crystal & symmetry & case & method & remark & highest-frequency Γ mode without LO–TO splitting [1/cm] & experiment \\
\hline
hexagonal pentacopper silicide (Cu5Si) & No. 189 & uniaxial strain ∥ [11-20]: -3%, transverse dimensions constant & r²SCAN & without LO-TO splitting & 308 & - \\
trigonal InGa7Se6S2 & No. 156 & external pressure of 1 GPa & PET-OMAD-S+D3(BJ) (machine-learned potential) & without LO-TO splitting & 331 & - \\
tetragonal Mg2CdZnSe4 & No. 115 & - & MACE-MPA-0 (machine-learned potential) & without LO-TO splitting & 315 & - \\
MgInBr2Cl & P4/mmm & +3% uniaxial strain along [110] & SevenNet-0 (machine-learned potential) & without LO-TO splitting & 284 & - \\
tetragonal TiRh2Ge2 & No. 139 & +3% (001) biaxial strain, out-of-plane dimension fixed & GGA-PBEsol & without LO-TO splitting & 314 & - \\
rhombohedral Ca2HgO3 & No. 166 & lattice fixed to that of Cd2HgO3 & SevenNet-0 (machine-learned potential) & without LO-TO splitting & 658 & - \\
hexagonal SrPd2In & No. 194 & +0.5% strain applied along the [11-20] axis & HSE06 & without LO-TO splitting & 176 & - \\
trigonal Mg5ZnS2Te4 & No. 156 & - & GGA-PBEsol & without LO-TO splitting & 367 & - \\
2H-NbS2 & P63/mmc & +6.75% shear strain between [1-100] and [0001] & rVV10 & without LO-TO splitting & 386 & unstrained NbS2 (3-layer polytype, R3m): highest zone-centre phonon 450 cm⁻¹ (Raman spectroscopy) \\
β-GaS & P63/mmc & +2% uniaxial strain along [11-20] & HSE06+D3 & without LO-TO splitting & 364 & unstrained GaS (layered hexagonal, P63/mmc): highest zone-centre phonon 359 cm⁻¹ (Raman spectroscopy) \\
rhombohedral SbScF6 & No. 148 & - & r²SCAN & without LO-TO splitting & 570 & - \\
monoclinic BaCuAuF6 & No. 5 & - & GGA-PBEsol & without LO-TO splitting & 542 & - \\
rhombohedral Mg3Hf2 & No. 166 & - & r²SCAN & without LO-TO splitting & 254 & - \\
NiCu2 & I4/mmm & -2.4% uniaxial strain along [110], other dimensions held & HSE06 & without LO-TO splitting & 254 & - \\
rhombohedral Ti2GaN & No. 166 & external pressure of 10 GPa & r²SCAN & without LO-TO splitting & 637 & - \\
monoclinic ordered In0.5Ga0.5Se & No. 15 & - & MACE-MPA-0 (machine-learned potential) & without LO-TO splitting & 255 & - \\
tetragonal BaPdSiGe2 & No. 107 & - & r²SCAN & without LO-TO splitting & 266 & - \\
CdMgSe2 & P4/mmm & - & HSE06 & without LO-TO splitting & 172 & - \\
trigonal Mg2CdZn3Te6 & No. 156 & +0.8% (0001) biaxial strain & r²SCAN & without LO-TO splitting & 285 & - \\
perovskite gadolinium scandium oxide & - & +1% strain applied along the [100] axis & rigid-ion Morse (force field) & without LO-TO splitting & 724 & unstrained GdScO3 (Pnma): highest zone-centre phonon 669 cm⁻¹ (single crystal, polarized Raman scattering at room temperature) \\
SrIr5 & P6/mmm & - & HSE12 & without LO-TO splitting & 175 & - \\
monoclinic ordered Ge0.625Si0.375 & No. 8 & - & PET-OMat-S (machine-learned potential) & without LO-TO splitting & 393 & - \\
tetragonal Zn4SSe2Te & No. 121 & - & LDA & without LO-TO splitting & 312 & - \\
monoclinic Ga3AlN3Sb & No. 8 & - & GGA-PBEsol & without LO-TO splitting & 601 & - \\
Cd3Zn3S2Se4 & P3m1 & -0.8% uniaxial strain along [1-100] & PET-OMat-S (machine-learned potential) & without LO-TO splitting & 300 & - \\
orthorhombic ordered AlP0.75As0.25 & No. 38 & -4.5% (010) biaxial strain & r²SCAN & without LO-TO splitting & 471 & - \\
trigonal BaTiP2S8 & No. 147 & +3% (0001) biaxial strain & GGA-PBEsol & without LO-TO splitting & 596 & - \\
tetragonal CaPtGeSi2 & No. 107 & - & PET-OMat-S (machine-learned potential) & without LO-TO splitting & 338 & - \\
hexagonal Rb2AgAuTe2 & No. 187 & lattice fixed to that of K2AgAuTe2 & N12 & without LO-TO splitting & 147 & - \\
tetragonal tetrachlorosilane (SiCl4) & No. 121 & - & r2SCAN+D3(BJ) & without LO-TO splitting & 593 & - \\
rhombohedral ordered Hg0.8Zn0.2S & No. 160 & - & GGA-PBEsol & without LO-TO splitting & 315 & - \\
monoclinic Ba3Sr3P3ICl2 & No. 8 & - & GGA-PBEsol & without LO-TO splitting & 247 & - \\